{"compound": "In-Bi compound InBi", "space_group": "P4/nmm, no. 129", "system": "ε_[110] = -2%, uniaxial", "method": "r2SCAN meta-GGA", "volume [Å³ per atom]": 31.5, "experimental value": "unstrained InBi (P4/nmm): volume = 29.88 Å³/atom (diffraction)"}
{"compound": "lead tin telluride Pb3SnTe4", "space_group": "C2/m, no. 12", "method": "DFT (PBEsol)", "volume [Å³ per atom]": 32.9}
{"compound": "Pb6 Se5 Te1", "space_group": "C2/m, no. 12", "system": "at 2 gigapascals", "method": "r2SCAN meta-GGA", "volume [Å³ per atom]": 29.3}
{"compound": "C1 Ge2 Sn1", "space_group": "P3m1, no. 156", "method": "rev-vdW-DF2", "volume [Å³ per atom]": 21.5}
{"compound": "Cu1 Ir3 Mn4 Rh4 Si4", "space_group": "P-43m, no. 215", "method": "DFT (PBEsol)", "volume [Å³ per atom]": 12.9}
{"compound": "Y3Cu4Ge4", "space_group": "Immm", "method": "PET-OMat-S (machine-learned potential)", "volume [Å³ per atom]": 17.7}
{"compound": "Ca2 O6 Se1 Zn1", "space_group": "R-3, no. 148", "method": "MACE-MPA-0 (machine-learned potential)", "volume [Å³ per atom]": 11.5}
{"compound": "mercury magnesium telluride Hg2MgTe3", "space_group": "P-3m1, no. 164", "method": "LAK", "volume [Å³ per atom]": 30.1}